DFT results

PET-MAD-S 1.6 (machine-learned potential) predicts that tetragonal Ga$_3$BaSi in I4mm, #107 has a Hill shear modulus of 26.91 GPa, a VRH-averaged elastic modulus E of 68.96 GPa, an elastic stiffness coefficient c$_{11}$ of 71.18 GPa, an elastic stiffness coefficient c$_{12}$ of 52.67 GPa, an elastic stiffness coefficient c$_{13}$ of 33.69 GPa and an elastic stiffness coefficient c$_{33}$ of 90.73 GPa.

PET-OMat-S (machine-learned potential) predicts that tetragonal SnMgSe$_2$ in P4/mmm, #123 ((3,3) superlattice) has an average volume per atom of 24.7 Å³ per atom.

MACE-MPA-0 (machine-learned potential) gives monoclinic Zn$_2$AuCdY$_4$ in P2/m, #10 ((2,2) superlattice) a bulk modulus B of 61 GPa.

PBEsol+DMFT gives orthorhombic Pt$_3$Fe$_3$NbTi in Pmm2, #25 ((1,1) superlattice) a calculated E$_{gap}$ of 0.00 eV.

rev-vdW-DF2 predicts that ZrTiSe2H2Br2 in R3m (1 + 1 superlattice) has an orientationally averaged effective hole mass (harmonic average) of 0.965 m₀.

SevenNet-l3i5 (machine-learned potential) predicts that orthorhombic Rh$_2$CaSrO$_2$ in Pmmm, #47 ((2,2) superlattice) (remark: doubtful: it relaxed to a cell whose proportions differ from the given one's by over 8%) has an average volume per atom of 17.8 Å³ per atom.

DFT-r2SCAN gives orthorhombic Ag$_4$Mg$_6$SrBa in Pmma, #51 ((2,2) superlattice) a ΔH$_f$ of -0.19 eV atom⁻¹.

DFT-HSE06 gives V2CoIrNi2Si6 in Pm (1 + 1 superlattice) a calculated E$_{gap}$ of 0.49 eV.

DFT-HSE06 gives trigonal ordered CdSe$_{0.5}$S$_{0.5}$ in P3m1, #156 ((2,2) superlattice) a calculated E$_{gap}$ of 1.70 eV.

DFT-r2SCAN gives monoclinic InKSb in C2/m, #12 a ΔH$_f$ of -0.51 eV atom⁻¹.

DFT-PBEsol gives cubic CuCo$_4$Ta in F$\bar{4}$3m, #216 an average volume per atom of 11.5 Å³ per atom.

In experiments on ZrB2 (P6/mmm), the C33 is 436.1 GPa (single crystal, 300 K), the C44 is 247.5 GPa (single crystal, 300 K), the Poisson's ratio is 0.14 (298 K) and the Debye temperature is 585 K. DFT-r2SCAN gives AlB2-type ZrB$_2$ in P6/mmm, #191 an elastic stiffness coefficient c$_{33}$ of 440.9 GPa, an elastic stiffness coefficient c$_{44}$ of 256.8 GPa, an isotropic Poisson ratio (VRH) of 0.131, a longitudinal wave velocity of the polycrystalline aggregate of 9.607 km/s, a transverse sound velocity v$_t$ of the polycrystalline aggregate of 6.263 km/s and an elastic Debye temperature θ$_D$ of 939.9 K.

DFT-PBEsol gives VPd2 in Immm a density of electronic states g(E) within roughly 0.4 eV on either side of the Fermi level of 0.823 states/eV per atom, a Hill shear modulus of 92.37 GPa, a VRH-averaged elastic modulus E of 243.5 GPa, an isotropic Poisson ratio (VRH) of 0.318, a longitudinal wave velocity of the polycrystalline aggregate of 5.732 km/s and a transverse sound velocity v$_t$ of the polycrystalline aggregate of 2.960 km/s.

DFT (LDA) predicts that tetragonal Au$_5$Pt in P4/mmm, #123 (remark: doubtful: it includes the strain energy of another functional's geometry) has a ΔH$_f$ of 0.04 eV atom⁻¹.

DFT-HSE06 predicts that trigonal CdAgScP$_2$ in P3m1, #156 has a calculated E$_{gap}$ of 1.06 eV.

SevenNet-0 (machine-learned potential) gives BaAg2 in P6/mmm a ΔH$_f$ of -0.34 eV atom⁻¹.